Calculated properties

At the r2SCAN level, cubic LiCd (Pm3̄m, cubic) (under an applied pressure of 1 GPa) shows an atomic volume of 17.4 Å³/atom.

According to vdW-DF2, rhombohedral sodium niobate (R3c, rhombohedral) (uniaxial strain ∥ [0001]: -0.75%) has an atomic volume of 12.8 Å³/atom. Experimentally, unstrained NaNbO3 (R3c) has a volume of 11.93 Å³/atom (84 K, diffraction).

According to PBE+D3, pyrite-type SiP2 (Pa-3) has an atomic volume of 15.6 Å³/atom. When it is measured, the volume is 15.28 Å³/atom (diffraction).

According to PBE, KBS2 (R3m) has an atomic volume of 20.4 Å³/atom. When KBS2 (R-3c) is measured, the volume is 24.41 Å³/atom (diffraction).

At the PET-OMat-S (machine-learned potential) level, orthorhombic aluminum tantalate (AlTaO₄) (Pnc2, orthorhombic) shows an atomic volume of 10.4 Å³/atom. Experimentally, AlTaO4 (C2/m) has a volume of 11.73 Å³/atom (diffraction).

According to SevenNet-l3i5 (machine-learned potential), trigonal InScAl₂N₄ (P3m1, trigonal) has an atomic volume of 12.9 Å³/atom.

At the PBE level, orthorhombic LuSbO₄ (P2₁2₁2, orthorhombic) shows an atomic volume of 12.9 Å³/atom.

At the rigid-ion Morse (force field) level, rhombohedral ordered Mg₀.₇₅Zn₀.₂₅O (R3̄m, rhombohedral) (uniaxial strain ∥ [112̄0]: +1%) shows an atomic volume of 9.5 Å³/atom.

At the r2SCAN level, LuAlO3 (P63/mmc) shows an atomic volume of 11.3 Å³/atom.

According to PET-OMat-S (machine-learned potential), rhombohedral FeAu₂CdZn₄ (R3̄m, rhombohedral) has an atomic volume of 15.9 Å³/atom.

According to r2SCAN, cubic Na₂HgSn (F4̄3m, cubic) has an atomic volume of 23.8 Å³/atom.

According to PET-MAD-S 1.6 (machine-learned potential), tetragonal perovskite SrTaNO₂ (+1.2% equibiaxial strain in (001)) has an atomic volume of 13.2 Å³/atom.

At the PBEsol level, trigonal CSi₂ (P3̄m1, trigonal) (uniaxial strain ∥ [112̄0]: -0.75%) shows an atomic volume of 12.7 Å³/atom.

According to PBE, tetragonal Ni₂HgSi (P4/mmm, tetragonal) (under an applied pressure of 8 GPa) has an atomic volume of 12.9 Å³/atom.

At the r2SCAN+rVV10 level, cubic indium (In) (Im3̄m, cubic) shows an atomic volume of 26.2 Å³/atom. In the lab, In (I4/mmm) shows a volume of 26.14 Å³/atom (diffraction).

According to PBEsol, CdZnTe2 (R3m) (-0.75% biaxial strain in the (0001) plane) has an atomic volume of 31.3 Å³/atom.